First-principles data

crystal & symmetry & case & theory & remark & result & measured \\
\hline
stannite-type Cu$_{2}$HgGeS$_{4}$ & - & +2.25% uniaxial strain along [110] & SevenNet-0+D3(BJ) (machine-learned potential) & - & energy relative to the unstrained cell 1.869 meV/atom; uniaxial stress, positive in tension 1.382 GPa & - \\
MnCd2S3 & I-4m2 & - & DFT (PBEsol) & - & formation energy -0.60 eV/atom & - \\
cubic Ba$_{2}$ZrHfO$_{6}$ & Fm$\bar{3}$m & on the lattice of Ba2ZrTiO6 & DFT (PBE) & - & computed band gap 3.38 eV & - \\
orthorhombic WMn & Cmmm & - & DFT (r2SCAN) & - & magnetic moment 0.81 μB/atom & - \\
CoPd3GeSi3 & Pm & at 4 GPa & DFT (PBE) & - & lattice constant a 5.578 Å; lattice constant b 3.343 Å; lattice constant c 6.105 Å; density 7.805 g/cm³; mean distance to the nearest neighbour 2.387 Å; shortest distance from Co to its first shell of neighbours 2.305 Å & - \\
CdMnSSe & Cm & - & SCAN & doubtful: it includes the strain energy of another functional's geometry & formation energy -0.81 eV/atom & - \\
tetragonal Al$_{3}$Sb$_{2}$Bi & I$\bar{4}$m2 & - & PET-OMat-S (machine-learned potential) & - & elastic constant C44 34.16 GPa & - \\
monoclinic Li$_{5}$Cu$_{2}$Ni$_{5}$O$_{12}$ & C2 & - & PBE+U & - & volume 9.0 Å³/atom & - \\
tetragonal Cu$_{6}$InSn & P4/mmm & -0.5% biaxial strain in the (001) plane & DFT (PBE) & - & density of states within about 0.2 eV of the Fermi level 0.302 states/eV per atom; mean in-plane stress, positive in tension -0.757 GPa & - \\
rhombohedral MnTi$_{2}$SnO$_{6}$ & R3 & +0.5% biaxial strain in the (0001) plane & DFT (PBEsol) & - & hole mass (harmonic mean over directions) 2.411 m_e; largest spin moment on one atom 4.331 μB; energy relative to the unstrained cell 0.451 meV/atom; mean in-plane stress, positive in tension 1.457 GPa & - \\
orthorhombic TiZrO$_{4}$ & Cmmm & on the lattice of HfZrO4 & DFT (r2SCAN) & - & computed band gap 2.24 eV & unstrained TiZrO4 (alloy, Pbcn): band gap 3.65 eV (diffuse reflectance at room temperature) \\
monoclinic HfZrO$_{4}$ & P2$_{1}$ & - & MACE-MPA-0 (machine-learned potential) & - & volume 11.5 Å³/atom & - \\
tetragonal Li$_{2}$La$_{2}$Hf$_{3}$Se$_{10}$ & I4/mmm & at 4 GPa & DFT (r2SCAN) & - & computed band gap 0.24 eV & - \\
trigonal HfZrTiO$_{6}$ & P3m1 & - & DFT (PBEsol) & - & formation energy -3.34 eV/atom & - \\
trigonal Se & - & - & DFT (LDA) & doubtful: it relaxed to a cell whose proportions differ from the given one's by over 8% & volume 22.8 Å³/atom & volume 26.10 Å³/atom (diffraction) \\
monoclinic Sc$_{3}$YB$_{2}$N$_{6}$ & Cm & - & DFT (LDA) & - & computed band gap 2.02 eV & - \\